Computed values

Compound	Space group	experimental value	Method	Result
HfPtGa2	Cmcm	-	r2SCAN	C_abs/V of a small sphere in water (400–700 nm) 12 μm²/μm³; C_abs/V of a small sphere in water (700–1350 nm) 4.0 μm²/μm³
C2H8Cl5Hg2N	P21/c	-	r2SCAN+rVV10	energy separation ΔE to the next valence band 0.00 eV
MgZrNi	Cmcm	-	r2SCAN	occupation n_4d per Zr atom 3.3; centre of gravity of the occupied Zr 4d states with respect to the Fermi energy -2.20 eV; occupation n_3d per Ni atom 8.8; centre of gravity of the occupied Ni 3d states with respect to the Fermi energy -2.39 eV
YPd6Sn4	P-6m2	-	r2SCAN	Vzz(Y) -4.09 ×10²¹ V/m²; quadrupole asymmetry parameter for yttrium 0.00
Pb5SeS4	I4/mmm	-	r2SCAN+rVV10	average Bader charge of Pb 1.03 e; average Bader charge of Se -0.93 e; average Bader charge of S -1.06 e
C7H5BrO2	P21/c	-	r2SCAN+rVV10	average Bader charge of C 0.22 e; average Bader charge of H 0.21 e; average Bader charge of O -1.24 e; average Bader charge of Br -0.09 e
LiGdOSe	P4/nmm	-	r2SCAN	cell volume per atom 17.3 Å³ per atom
C10H12S4	P-1	-	r2SCAN+rVV10	mean Bader atomic volume of carbon 9.8 Å^3; mean Bader atomic volume of hydrogen 6.3 Å^3; mean Bader atomic volume of sulfur 25.1 Å^3
La2Rh3AuGe4	P-4m2	-	r2SCAN	interband imaginary permittivity ε″ at 0.5 eV 82; interband imaginary permittivity ε″ at 0.75 eV 58; interband imaginary permittivity ε″ at 1 eV 33; interband imaginary permittivity ε″ at 1.25 eV 24; interband imaginary permittivity ε″ at 1.5 eV 14; interband imaginary permittivity ε″ at 2 eV 11
LaNbSn	P4/nmm	-	r2SCAN	interband imaginary permittivity ε″ at 0.5 eV 18; interband imaginary permittivity ε″ at 0.75 eV 16; interband imaginary permittivity ε″ at 1 eV 16; interband imaginary permittivity ε″ at 1.25 eV 20; interband imaginary permittivity ε″ at 1.5 eV 22; interband imaginary permittivity ε″ at 2 eV 22
CsK3Sb2O5	Cm	-	r2SCAN	occupation n_5p per Cs atom 5.9; occupied Cs 5p band centre relative to the VBM -7.54 eV; occupation n_3p per K atom 6.0; occupied K 3p band centre relative to the VBM -12.60 eV; occupation n_5s per Sb atom 1.3; occupied Sb 5s band centre relative to the VBM -6.26 eV
BaCuZnSn2	I-4m2	-	r2SCAN	Vzz(Sn) 10.9 ×10²¹ V/m²; quadrupole asymmetry parameter for tin 0.31
Sc4ZrIn5	P4/mmm	-	r2SCAN	reflectance at 450 nm 49 %; reflectance at 550 nm 47 %; reflectance at 633 nm 48 %; reflectance at 650 nm 48 %
Pb3(AsO4)2 (trilead diarsenate)	R-3m	Pb3(AsO4)2 (P21/c): volume 15.04 Å³/atom (diffraction)	r2SCAN	cell volume per atom 14.5 Å³ per atom
Nd2B5	C2/c	-	r2SCAN	elastic shear modulus 76.3 GPa; elastic modulus 189 GPa; transverse contraction ratio 0.24; D_calc 5.94 g/cm^3; bulk modulus B 119 GPa; universal anisotropic index 2.8
RbTl2VF6	P21/c	-	r2SCAN+U	average Bader charge of Rb 0.90 e; average Bader charge of Tl 0.87 e; average Bader charge of V 2.11 e; average Bader charge of F -0.79 e